Computed values

1. CoAu$_{2}$AgSn$_{4}$ (P2/m): DFT (r2SCAN) net magnetization 0.10 Bohr magnetons per atom
2. Mn$_{2}$OSe (I$\bar{4}$m2): DFT (LDA) (remark: not the ground state) net magnetization 1.51 Bohr magnetons per atom
3. MnCu$_{3}$ (P4/mmm): WC (remark: not the ground state) net magnetization 0.90 Bohr magnetons per atom
4. TaCrMoC$_{3}$ (P3m1), +1% biaxial strain in the (0001) plane: DFT (r2SCAN) net magnetization 0.34 Bohr magnetons per atom
5. Mo$_{9}$NiSi$_{6}$ (I$\bar{4}$2m): DFT-PBE net magnetization 0.00 Bohr magnetons per atom
6. G-phase Nb$_{6}$Ni$_{16}$Si$_{7}$: DFT-PBE net magnetization 0.00 Bohr magnetons per atom
7. Cu2Mn2AsSb (P21/m), -4.5% uniaxial strain along [100]: DFT-PBE net magnetization 1.26 Bohr magnetons per atom
8. manganese monotelluride (P6$_{3}$/mmc), -2% uniaxial strain along [11-20]: HSEsol (remark: not the ground state) net magnetization 2.31 Bohr magnetons per atom
9. B2 CoGa (Pm$\bar{3}$m), on the lattice of CoAl: revPBE net magnetization 0.00 Bohr magnetons per atom
10. EuZn$_{2}$Sb$_{2}$ (P$\bar{3}$m1), at 6 GPa: LDA+U net magnetization 1.40 Bohr magnetons per atom; vs measured: EuZn2Sb2 (trigonal CaAl2Si2-type, P-3m1) at ambient pressure: saturation moment per atom = 1.44 μB (single crystal, in a saturating field, 2 K, SQUID magnetometry)
11. CoNi$_{3}$W$_{8}$ (Pm$\bar{3}$m): DFT-PBE net magnetization 0.19 Bohr magnetons per atom
12. VNBr (Cmmm): DFT-PBE net magnetization 0.19 Bohr magnetons per atom